Computed values

[DFT-r2SCAN] W3Mo5N8 (Pm), neutral W-on-Mo antisite (site 2 of 5), 32-atom cell: average outward relaxation of the first-neighbor shell around the defect = -0.011 Å, maximum displacement of a host atom from its unrelaxed position = 0.013 Å
[PBEsol+U] chromatite (CaCrO4): CBM effective mass = 1.36 m_e
[DFT-PBE] HfWVC3 (P3m1, no. 156): second-order elastic constant C33 = 471.6 GPa, second-order elastic constant C44 = 215.1 GPa
[DFT-PBE] PdNiGeSi (Pmc21, no. 26): ΔHf = -0.41 eV per atom
[vdW-DF-cx] LiAlF4 (P-43m), (110) surface, 8.8 Å film: ionization energy = 9.44 eV
[DFT-PBE] KNaTe (Pnma, no. 62): computed minimum direct band gap = 1.950 eV
[DFT-PBE] Li2Au3Sn (C2/m), (010) surface, 8.4 Å film: surface energy σ = 0.64 J m-2
[RPBE] dhcp Pd (10-10) surface, 9.5 Å thick film (remark: doubtful: it includes the strain energy of another functional's geometry): surface energy σ = 1.16 J m-2; vs measured: Pd (fcc, Fm-3m): mean surface energy = 2.1 J/m²
[DFT-r2SCAN] K2Au2GeSe4 (010) surface (Fddd, no. 70), 10.5 Å thick film (remark: doubtful: it includes the strain energy of another functional's geometry): surface energy σ = 0.21 J m-2
[DFT-PBE] SrH2 (111) surface (Fm-3m, no. 225), 6.8 Å thick film: slab thickness d between the centres of the outermost atoms = 4.984 Å, minimum distance between any two atoms = 2.468 Å
[DFT-PBEsol] hexagonal FeTe (P63/mmc), (11-20) surface, 6.0 Å film: magnetic moment per atom = 0.88 μB/atom
[MACE-MPA-0+D3(BJ) (machine-learned potential)] Al5InP6 (Cm, no. 8): ΔHf = -0.51 eV per atom
[PET-OMat-S (machine-learned potential)] AlGaPAs (R3m, no. 160): V/N = 22.2 Å³/atom
[DFT-PBEsol] ordered NbAs0.5P0.5 (010) surface (Imm2, no. 44), 6.8 Å thick film: mean nearest-neighbour distance = 2.494 Å, slab thickness d between the centres of the outermost atoms = 5.556 Å, minimum distance between any two atoms = 2.450 Å
[Stillinger-Weber (force field)] Zn4S2SeTe (Cm, no. 8) (remark: without LO-TO splitting): ω_max(Γ) = 439 cm⁻¹
[PBE+D3(BJ)] NbMo3S8 (Imm2, no. 44), N incorporated on the S sublattice (site 4 of 4), dopant: N, 12.5%: a = 3.168 Å, cell parameter along the b axis = 23.87 Å, c = 5.493 Å, average distance from the dopant site to its 3 nearest neighbors = 1.999 Å, change in average atomic volume = -1.411 %
[WC] Bi2FeAlO6 (R3, no. 146), Ge incorporated on the Al sublattice, 1-in-4 replacement: computed maximum gap around the Fermi energy = 0.742 eV, computed gap between the highest occupied and lowest unoccupied levels = 0.000 eV
[DFT-PBE] SnSi5C4Ge2 (P3m1, no. 156): density of states N(E) averaged over approximately EF ± 0.4 eV = 0.169 states/eV per atom
[PET-OMat-S (machine-learned potential)] Zn2PI (11-20) surface (P3m1, no. 156), 6.0 Å thick film: surface energy σ = 0.25 J m-2
[DFT-r2SCAN] Ge5SiAsP5, neutral P vacancy (site 2 of 5) in a sheet, 36-atom cell, from the pure elements (remark: doubtful: it includes the strain energy of another functional's geometry): energy of formation = 2.94 eV
[DFT-PBE] CuPt-ordered InP0.5As0.5 (11-20) surface (R3m, no. 160), 6.3 Å thick film: ionization energy = 5.12 eV
[DFT-PBE] Ba4Zn2BiSb3 (Cm, no. 8): formation energy referenced to the Ibam phases of Ba2ZnBi2 and Ba2ZnSb2 = 1.301 meV per atom
[DFT-PBE] HfPdSi (010) surface (Pnma, no. 62), 3.9 Å thick film (remark: doubtful: it includes the strain energy of another functional's geometry): surface energy σ = 1.94 J m-2
[DFT-HSE06] wurtzite InSb (P63mc), (11-20) surface, 11.4 Å film: electron affinity = 3.60 eV; vs measured: InSb (F-43m): electron affinity = 4.59 eV
[DFT-PBE] fcc Ca (Fm-3m): density of states N(E) averaged over approximately EF ± 0.4 eV = 1.180 states/eV per atom, Drude ħω_p (rms average over x, y and z) = 4.243 eV, product of resistivity and electron mean free path, averaged over directions = 12.07 10⁻¹⁶ Ω m²
[PET-OMat-S (machine-learned potential)] Sn3GeTe3Se (R3m, no. 160): Debye characteristic temperature from elastic data = 168.3 K
[r²SCAN+rVV10] Se5S (P1), Sb substituting for Se (site 2 of 5), 10% Sb: computed maximum gap around the Fermi energy = 0.493 eV, computed gap between the highest occupied and lowest unoccupied levels = 0.000 eV
[RPBE] fluorite-type CoSi2 (111) surface (Fm-3m, no. 225), 12.3 Å thick film: work function Φ = 4.92 eV; vs measured: CoSi2 (Fm-3m): work function = 4.62 eV (polycrystal)
[DFT-PBEsol] defect chalcopyrite HgGa2Se4, Sb incorporated on the Se sublattice, 1-in-20 replacement: total spin moment per cell = 1 μ_B, maximum local spin moment = 0.189 μ_B
[DFT-PBEsol] Na3BSe2S (Cc, no. 9): formation energy referenced to the C2/c phases of Na3BS3 and Na3BSe3 = 1.441 meV per atom
[DFT-PBEsol] ordered TaAs0.5P0.5 (010) surface (Imm2, no. 44), 5.1 Å thick film: work function Φ = 4.59 eV
[DFT (LDA)] La3Al11 (C2/m), Sn substituting for Al (12-fold site), 1 in 22 (remark: doubtful: it includes the strain energy of another functional's geometry): substitution energy = 0.13 eV